| Crystal | Space group | System | Functional | Remark | Result | experimental value |
|---|---|---|---|---|---|---|
| GaAl2As3 | I-4m2 | (110)-plane biaxial strain: +2.4% | PET-OMAD-S (machine-learned potential) | - | mean lattice thermal conductivity at 300 K 30.41 W/(m K); lattice thermal conductivity across the c axis at 300 K 32.79 W/(m K); mean lattice thermal conductivity at 300 K with a single isotope of each element 30.70 W/(m K) | - |
| aluminum nitride | Fm-3m | - | r2SCAN | - | mean lattice thermal conductivity at 300 K 80.07 W/(m K); mean lattice thermal conductivity at 300 K with a single isotope of each element 80.13 W/(m K) | AlN (wurtzite, P63mc): thermal conductivity = 260 W/(m K) |
| ordered Ge0.25Si0.75 | P-4m2 | (001)-plane biaxial strain: -0.75% | PET-OMAD-S (machine-learned potential) | - | mean lattice thermal conductivity at 300 K 66.52 W/(m K); lattice thermal conductivity across the c axis at 300 K 68.75 W/(m K); lattice thermal conductivity along the c axis at 300 K 62.05 W/(m K); mean lattice thermal conductivity at 300 K with a single isotope of each element 73.39 W/(m K) | Ge0.25Si0.75 (alloy, amorphous): thermal conductivity = 0.76 W/(m K) (film, differential 3-omega), thermal conductivity = 0.76 W/(m K) (298 K, sputtered film, out-of-plane) |
| Mg2ZnO3 | Pmmm | - | r2SCAN | - | mean lattice thermal conductivity at 300 K 17.05 W/(m K); mean lattice thermal conductivity at 300 K with a single isotope of each element 17.49 W/(m K) | - |
| Ca3MgSe4 | P-43m | - | PBEsol | - | mean lattice thermal conductivity at 300 K 2.971 W/(m K); mean lattice thermal conductivity at 300 K with a single isotope of each element 3.011 W/(m K) | - |
| cubic BAs | F-43m | -2% uniaxial strain along [001] | PBEsol | - | mean lattice thermal conductivity at 300 K 1197 W/(m K); lattice thermal conductivity across the c axis at 300 K 1213 W/(m K); lattice thermal conductivity along the c axis at 300 K 1167 W/(m K); mean lattice thermal conductivity at 300 K with a single isotope of each element 1374 W/(m K) | unstrained BAs (F-43m): thermal conductivity = 1160 W/(m K) (295 K, time-domain thermoreflectance); unstrained BAs (cubic, F-43m): thermal conductivity = 1300 W/(m K); unstrained BAs (zincblende, F-43m): thermal conductivity = 1160 W/(m K) (single crystal, 298 K, natural boron, highest of many spots, time-domain thermoreflectance) |
| ordered In0.5Al0.5P0.25As0.75 | R3m | - | PET-OMAD-S (machine-learned potential) | - | mean lattice thermal conductivity at 300 K 12.00 W/(m K); lattice thermal conductivity across the c axis at 300 K 14.80 W/(m K); lattice thermal conductivity along the c axis at 300 K 6.392 W/(m K); mean lattice thermal conductivity at 300 K with a single isotope of each element 12.00 W/(m K) | - |
| Cs2NaGaCl6 | Fm-3m | - | r2SCAN | - | mean lattice thermal conductivity at 300 K 0.780 W/(m K); mean lattice thermal conductivity at 300 K with a single isotope of each element 0.782 W/(m K) | - |
| 4H-tin disulfide | - | - | PET-OMat-S+D3(BJ) (machine-learned potential) | - | mean lattice thermal conductivity at 300 K 9.175 W/(m K); lattice thermal conductivity across the c axis at 300 K 13.13 W/(m K); lattice thermal conductivity along the c axis at 300 K 1.270 W/(m K); mean lattice thermal conductivity at 300 K with a single isotope of each element 9.389 W/(m K) | SnS2 (P-3m1): thermal conductivity = 3.45 W/(m K) (nanostructure, 16 nm, in the basal plane, 295 K, microfabricated thermoelectric measurement platform) |
| tetragonal rutile tin dioxide | - | - | PBEsol | - | mean lattice thermal conductivity at 300 K 36.51 W/(m K); lattice thermal conductivity across the c axis at 300 K 30.91 W/(m K); lattice thermal conductivity along the c axis at 300 K 47.70 W/(m K); mean lattice thermal conductivity at 300 K with a single isotope of each element 38.39 W/(m K) | thermal conductivity = 30.3 W/(m K) (ceramic, 311 K, 98% SnO2, bulk density 6.62 g/cm3), thermal conductivity = 55 W/(m K) (rutile, in the basal plane), thermal conductivity = 98 W/(m K) (along c, 300 K) |
| HfZrO4 | P-4m2 | - | PBEsol | doubtful: two programs disagree under PBEsol | mean lattice thermal conductivity at 300 K 4.100 W/(m K); lattice thermal conductivity across the c axis at 300 K 4.466 W/(m K); mean lattice thermal conductivity at 300 K with a single isotope of each element 4.105 W/(m K) | - |
| ordered Mg0.75Zn0.25O | Cmmm | (001)-plane biaxial strain: +1% | PET-MAD-S 1.6 (machine-learned potential) | - | mean lattice thermal conductivity at 300 K 14.70 W/(m K); mean lattice thermal conductivity at 300 K with a single isotope of each element 15.22 W/(m K) | - |
| InGa5P6 | P-4m2 | - | PET-MAD-S 1.6 (machine-learned potential) | - | mean lattice thermal conductivity at 300 K 45.12 W/(m K); lattice thermal conductivity across the c axis at 300 K 52.70 W/(m K); lattice thermal conductivity along the c axis at 300 K 29.97 W/(m K); mean lattice thermal conductivity at 300 K with a single isotope of each element 47.48 W/(m K) | - |
| ordered Cd0.5Zn0.5O | P-4m2 | - | PET-MAD-S 1.6 (machine-learned potential) | - | mean lattice thermal conductivity at 300 K 20.51 W/(m K); lattice thermal conductivity across the c axis at 300 K 23.40 W/(m K); lattice thermal conductivity along the c axis at 300 K 14.73 W/(m K); mean lattice thermal conductivity at 300 K with a single isotope of each element 21.86 W/(m K) | - |
| B3 calcium telluride | - | - | PBEsol | - | mean lattice thermal conductivity at 300 K 1.861 W/(m K); mean lattice thermal conductivity at 300 K with a single isotope of each element 1.877 W/(m K) | - |
| zinc-blende Si0.5Ge0.5 | F-43m | - | PBEsol | - | mean lattice thermal conductivity at 300 K 112.6 W/(m K); mean lattice thermal conductivity at 300 K with a single isotope of each element 156.1 W/(m K) | - |
| GaAl2P2As | P3m1 | - | PET-OMat-S (machine-learned potential) | - | mean lattice thermal conductivity at 300 K 37.42 W/(m K); lattice thermal conductivity across the c axis at 300 K 40.97 W/(m K); lattice thermal conductivity along the c axis at 300 K 30.32 W/(m K); mean lattice thermal conductivity at 300 K with a single isotope of each element 37.95 W/(m K) | - |
| monoclinic gallium oxide | - | at p = 10 GPa | PET-OMat-S (machine-learned potential) | - | mean lattice thermal conductivity at 300 K 18.57 W/(m K); mean lattice thermal conductivity at 300 K with a single isotope of each element 18.81 W/(m K) | Ga2O3 (β, C2/m) at ambient pressure: thermal conductivity = 21 W/(m K) |
| zinc-blende magnesium selenide | F-43m | - | PBEsol | - | mean lattice thermal conductivity at 300 K 17.99 W/(m K); mean lattice thermal conductivity at 300 K with a single isotope of each element 19.27 W/(m K) | - |
| sinoite (disilicon dinitride oxide) | - | - | PET-OMAD-S (machine-learned potential) | - | mean lattice thermal conductivity at 300 K 65.51 W/(m K); mean lattice thermal conductivity at 300 K with a single isotope of each element 66.48 W/(m K) | - |
| cubic gallium phosphide | - | - | PET-OMAD-S (machine-learned potential) | - | mean lattice thermal conductivity at 300 K 98.25 W/(m K); mean lattice thermal conductivity at 300 K with a single isotope of each element 109.8 W/(m K) | thermal conductivity = 110 W/(m K) (300 K) |
| Ga2AlP2Sb | I-4m2 | at p = 3 GPa | PET-OMat-S (machine-learned potential) | - | mean lattice thermal conductivity at 300 K 17.14 W/(m K); lattice thermal conductivity across the c axis at 300 K 20.32 W/(m K); mean lattice thermal conductivity at 300 K with a single isotope of each element 17.41 W/(m K) | - |
| lutetium niobate | P2/c | - | PET-OMAD-S (machine-learned potential) | - | mean lattice thermal conductivity at 300 K 2.587 W/(m K); mean lattice thermal conductivity at 300 K with a single isotope of each element 2.587 W/(m K) | - |
| ordered MgS0.5Se0.5 | R-3m | at p = 5 GPa | PET-OMAD-S (machine-learned potential) | - | mean lattice thermal conductivity at 300 K 8.822 W/(m K); lattice thermal conductivity across the c axis at 300 K 8.352 W/(m K); lattice thermal conductivity along the c axis at 300 K 9.762 W/(m K); mean lattice thermal conductivity at 300 K with a single isotope of each element 9.200 W/(m K) | - |
| In2PN | P-4m2 | - | r2SCAN | metallic, and in good metals electrons carry most of the heat; the lattice part leaves out scattering by electrons, so may be too high | mean lattice thermal conductivity at 300 K 31.90 W/(m K); lattice thermal conductivity across the c axis at 300 K 33.44 W/(m K); mean lattice thermal conductivity at 300 K with a single isotope of each element 32.00 W/(m K) | - |
| Cu2ZnSnSe2S2 | P-421m | 2/2 superlattice | PET-OMAD-S (machine-learned potential) | - | mean lattice thermal conductivity at 300 K 6.660 W/(m K); lattice thermal conductivity across the c axis at 300 K 7.230 W/(m K); lattice thermal conductivity along the c axis at 300 K 5.519 W/(m K); mean lattice thermal conductivity at 300 K with a single isotope of each element 6.759 W/(m K) | - |
| fluorite cadmium fluoride | - | -1.5% strain applied along the [111] axis | PET-MAD-S 1.6 (machine-learned potential) | - | mean lattice thermal conductivity at 300 K 4.727 W/(m K); lattice thermal conductivity across the c axis at 300 K 4.473 W/(m K); lattice thermal conductivity along the c axis at 300 K 5.235 W/(m K); mean lattice thermal conductivity at 300 K with a single isotope of each element 4.743 W/(m K) | unstrained CdF2 (Fm-3m): thermal conductivity = 4.3 W/(m K) (300 K), thermal conductivity = 4.4 W/(m K) (300 K, steady-state longitudinal heat flow) |
| Ga2S2Te | I41md | - | r2SCAN | - | mean lattice thermal conductivity at 300 K 4.538 W/(m K); lattice thermal conductivity across the c axis at 300 K 4.499 W/(m K); mean lattice thermal conductivity at 300 K with a single isotope of each element 4.618 W/(m K) | - |
| Cd4SeS3 | P-43m | - | PET-OMAD-S+D3(BJ) (machine-learned potential) | - | mean lattice thermal conductivity at 300 K 7.074 W/(m K); mean lattice thermal conductivity at 300 K with a single isotope of each element 7.258 W/(m K) | - |
| ordered GaP0.5As0.5 | C2/m | - | PET-OMAD-S (machine-learned potential) | - | mean lattice thermal conductivity at 300 K 17.44 W/(m K); mean lattice thermal conductivity at 300 K with a single isotope of each element 17.66 W/(m K) | GaP0.5As0.5 (alloy, F-43m): thermal conductivity = 0.14 W/(cm K), or 14 W/(m K) (polycrystal, 273 K, Te-, Se- or Si-doped, n = 2-4e18 cm-3) |
| ordered In0.25Ga0.25Al0.5P | Amm2 | - | PET-MAD-S 1.6 (machine-learned potential) | - | mean lattice thermal conductivity at 300 K 29.23 W/(m K); mean lattice thermal conductivity at 300 K with a single isotope of each element 29.57 W/(m K) | - |
| Ga2BP3 | P3m1 | (0001)-plane biaxial strain: -2.25% | PET-OMat-S (machine-learned potential) | - | mean lattice thermal conductivity at 300 K 33.73 W/(m K); lattice thermal conductivity across the c axis at 300 K 34.58 W/(m K); lattice thermal conductivity along the c axis at 300 K 32.02 W/(m K); mean lattice thermal conductivity at 300 K with a single isotope of each element 35.47 W/(m K) | - |